Calculated properties

When Ba6Al4(B6O13)(B6O14)(BO3)2 [P-1] is calculated with r2SCAN0, the volume is 12.4 Å³/atom. Measurements on it find a volume of 12.44 Å³/atom (290 K, diffraction).